Calculated properties

crystal; space group; system; functional; cell volume per atom [Å³ per atom]; experiment
rhombohedral Fe4NiMgO8; R3m; -; PBE; 10.7; -
monoclinic AlMn2Sb; P21; biaxially strained by +0.8% in the (100) plane; PBE; 15.4; -
rock-salt InN; Fm-3m; +1.6% uniaxial strain along [001]; PBE; 13.1; unstrained InN (P63mc): volume 15.39 Å³/atom (diffraction)
CuVOTe; P4/nmm; -; PBEsol; 15.2; -
orthorhombic MoZrSi2; Pmm2; -; SCAN; 16.3; -
orthorhombic NbSe2F; Amm2; at a pressure of 4 GPa; PBE; 25.6; -
GeSi2O6; C222; +0.8% biaxial strain in the (001) plane; PET-MAD-S 1.6 (machine-learned potential); 14.6; -
monoclinic MnC2O6; P21/c; -; r2SCAN+D3(BJ); 13.3; MnC2O6 (C2/c): volume 14.68 Å³/atom (diffraction)
BiO2; P42/mnm; at 8 GPa; PBEsol; 14.6; BiO2 (P21/m) at ambient pressure: volume 23.80 Å³/atom (298 K, diffraction)
tetragonal Pb4Pt; P4/nbm; at a pressure of 6 GPa; EAM (force field); 26.0; Pb4Pt (P4/nbm) at ambient pressure: volume 26.55 Å³/atom (diffraction)
monoclinic zinc pyroarsenate; C2/m; -; CHGNet 0.3.0 (machine-learned potential); 12.4; Zn2As2O7 (C2/c): volume 12.13 Å³/atom (240 K, diffraction)
rhombohedral TaScO2S2; R-3m; -; PBEsol; 14.5; -
tetragonal ordered Ba0.5Sr0.5NbO3; P4/mmm; -; PBEsol; 13.3; -
rhombohedral TiSrY2O6; R32; -; PW91; 15.1; -
monoclinic MnLiSeTe; Cm; +1.5% uniaxial strain parallel to [100]; PET-OMat-S (machine-learned potential); 26.2; -
tetragonal ordered Si0.5Ge0.25Sn0.25; P-4m2; biaxially strained by -1% in the (001) plane; PET-MAD-S 1.6 (machine-learned potential); 24.1; -
rhombohedral ZrTi2PbO6; R32; -; SevenNet-l3i5 (machine-learned potential); 12.1; -
tetragonal Ni7Co2Fe2Cu; P-4m2; -; MACE-MPA-0 (machine-learned potential); 11.2; -
orthorhombic ordered W0.5Mo0.5N; Pmc21; biaxially strained by -1.5% in the (100) plane; PBEsol; 9.7; -
orthorhombic AlGaInP3; Imm2; -; PBEsol; 21.8; -
2H-barium manganese trioxide; P63/mmc; biaxially strained by -0.75% in the (0001) plane; MACE-MPA-0 (machine-learned potential); 14.3; unstrained BaMnO3 (P63/mmc): volume 13.54 Å³/atom (diffraction)
InGaO3; I4/mcm; at 7.5 GPa; PET-OMat-S (machine-learned potential); 10.8; InGaO3 (P63/mmc) at ambient pressure: volume 11.42 Å³/atom (diffraction)
orthorhombic ordered TiTa0.5Nb0.5N2; Pmm2; -; rVV10; 10.4; -
orthorhombic ordered Sn0.5Ge0.5N; Ima2; biaxially strained by +0.5% in the (001) plane; PW91; 14.8; -
monoclinic Mo2WZrN4; P2/m; at a pressure of 3 GPa; MACE-MPA-0 (machine-learned potential); 10.5; -
cubic nickel monosilicide; F-43m; -; MACE-MPA-0 (machine-learned potential); 17.1; NiSi (Pnma): volume 12.09 Å³/atom (diffraction)
rhombohedral Zr3CN; R3c; biaxially strained by +1.2% in the (0001) plane; PET-OMat-S (machine-learned potential); 15.2; -
cubic ordered Ta0.5Nb0.5; Pm-3m; -; MACE-MPA-0 (machine-learned potential); 18.3; -
Ti7Ru3Al4; P4mm; -; MACE-MPA-0 (machine-learned potential); 15.7; -
K2NiF4; I4/mmm; -; PBE+U; 15.6; volume 15.06 Å³/atom (diffraction)
Ba2ZrSnO6; Fm-3m; at 1.5 GPa; PBEsol; 14.2; -
monoclinic Al12As9SbP2; Pm; -; PBE; 23.5; -